DFT results

When CuAu-I-type Ga2AsSb (+3% (001) biaxial strain) is calculated with GGA-PBEsol, the calculated bandgap energy is 0.00 eV. Experiment gives unstrained GaAs0.5Sb0.5 (alloy, F-43m) a band gap of 0.81 eV.

When SbO2 in P42/mnm is calculated with MS2, the calculated bandgap energy is 0.00 eV. Measurements on SbO2 (Pna21) find a band gap of 3.26 eV (powder, UV-vis absorption at room temperature).

We ran PET-OMat-S (machine-learned potential) on In2SbAs in I212121 and found that its mean atomic volume is 32.9 Å^3/atom.

When FeAlF5 in Immm (+0.75% [010] uniaxial strain) is calculated with PET-OMat-S (machine-learned potential), the mean atomic volume is 12.4 Å^3/atom. In the lab, unstrained FeAlF5 (Immm) shows a volume of 11.71 Å³/atom (diffraction).

We ran GGA-PBE on CrIr3 in Pm-3m and found that its density of states within about 0.2 eV of the Fermi energy is 0.730 states/eV per atom, its mean Fermi velocity ⟨v_F⟩ is 5.451 10⁵ m/s, its spin polarization near the Fermi level is 41.85 % and its largest atomic spin magnetic moment is 1.642 Bohr magnetons.

We ran r²SCAN on Cu2ScN2I in I-4m2 (remark: doubtful: it includes the strain energy of another functional's geometry) and found that its formation energy per atom is -0.38 eV/atom.

We ran HSE03 on a 2D slab of SnS (both in-plane lattice constants changed by -0.75%) and found that its valence band maximum below the vacuum level is 4.63 eV.

When Ti3Hf in P63/mmc (at the lattice parameters of Ti3Al) is calculated with r²SCAN, the avg. NN distance r_NN is 2.817 Å and the mean distance between the hafnium site and the 12 closest atoms is 2.874 Å.